Q: What does hybrid DFT (HSE06) give for CuTl₃As₂Se₂ (space group P4̄m2)?
A: The V/N is 28.1 Å^3/atom.

Task: estimate the hybrid DFT (HSE06) result for BeZn₃Hg₂S₅Se (space group Cm).
Answer: V/N 21.3 Å^3/atom

Q: What does PBEsol+D3(BJ) give for InGaAlAs₃ (space group P3m1)?
A: The V/N is 23.9 Å^3/atom.

Task: estimate the DFT (r2SCAN) result for RuAl7 (space group Cmmm).
Answer: V/N 15.0 Å^3/atom

Task: estimate the r²SCAN+SOC result for ScTe (space group P6₃/mmc) (biaxial ε∥ = +1.6%, (0001) plane).
Answer: V/N 25.8 Å^3/atom
Experimentally, unstrained ScTe (P63/mmc) has a volume of 24.71 Å³/atom (293 K, diffraction).

Task: estimate the TM result for WTa₃C₄ (space group Amm2).
Answer: V/N 13.5 Å^3/atom

Task: estimate the DFT (r2SCAN) result for Cd2SSe (space group I41/amd) (+1.5% biaxial strain in the (001) plane).
Answer: V/N 22.0 Å^3/atom

Task: estimate the DFT (r2SCAN) result for Ag₂SiSe₂Te (space group Cmc2₁).
Answer: V/N 26.7 Å^3/atom

Task: estimate the DFT-PBEsol result for SrBe₂P₂ (space group I4/mmm).
Answer: V/N 16.3 Å^3/atom

Q: What does PET-OMat-S (machine-learned potential) give for CuAu-I-type MnPd (under uniaxial strain of -1.5% in the [110] direction) (remark: doubtful: it relaxed to a cell whose proportions differ from the given one's by over 8%)?
A: The V/N is 15.2 Å^3/atom.
In the lab, unstrained MnPd (P4/mmm) shows a volume of 14.84 Å³/atom (diffraction).

Task: estimate the optB88-vdW result for Ca₂CoPtN (space group P4/mmm).
Answer: V/N 17.3 Å^3/atom

Task: estimate the rVV10 result for TiSn2Se6 (space group C2/m) (-1.2% uniaxial strain along [010]).
Answer: V/N 25.6 Å^3/atom

Q: What does DFT-PBEsol give for ScZnSn (space group Cmcm)?
A: The V/N is 19.3 Å^3/atom.

Task: estimate the DFT-PBEsol result for Hf₃Nb₅Ru₄ (space group I4/mmm).
Answer: V/N 16.9 Å^3/atom

Q: What does MACE-MPA-0 (machine-learned potential) give for MgTe (space group F-43m) (+1.2% uniaxial strain along [110])?
A: The V/N is 34.3 Å^3/atom.
Experimentally, unstrained MgTe (P63mc) has a volume of 32.42 Å³/atom (diffraction).

Q: What does DFT (r2SCAN) give for MnW₂Co₃Pt₃Ni₃ (space group P1̄)?
A: The V/N is 12.8 Å^3/atom.

Task: estimate the DFT-PBEsol result for Eu2BiSb2 (space group Immm).
Answer: V/N 29.8 Å^3/atom

Q: What does PET-OMat-S (machine-learned potential) give for HfCoNiSi₃ (space group R3m)?
A: The V/N is 14.6 Å^3/atom.

Task: estimate the DFT (r2SCAN) result for Ge5SSe2Te2 (space group R3m) (+2% biaxial strain in the (0001) plane).
Answer: V/N 25.1 Å^3/atom

Task: estimate the hybrid DFT (HSE06) result for YLu₃Sb₂Te₂ (space group Cm).
Answer: V/N 28.3 Å^3/atom

Task: estimate the HSE03+SOC result for La₂NCl (space group R3̄m).
Answer: V/N 21.8 Å^3/atom

Q: What does DFT (r2SCAN) give for AlBN2 (space group P-4m2) (+1.5% biaxial strain in the (110) plane)?
A: The V/N is 8.2 Å^3/atom.

Task: estimate the DFT-PBEsol result for Mg5CdTeS2Se3 (space group Pmm2).
Answer: V/N 20.6 Å^3/atom

Q: What does DFT-PBEsol give for Nb₂TiMo (space group C2/m)?
A: The V/N is 16.5 Å^3/atom.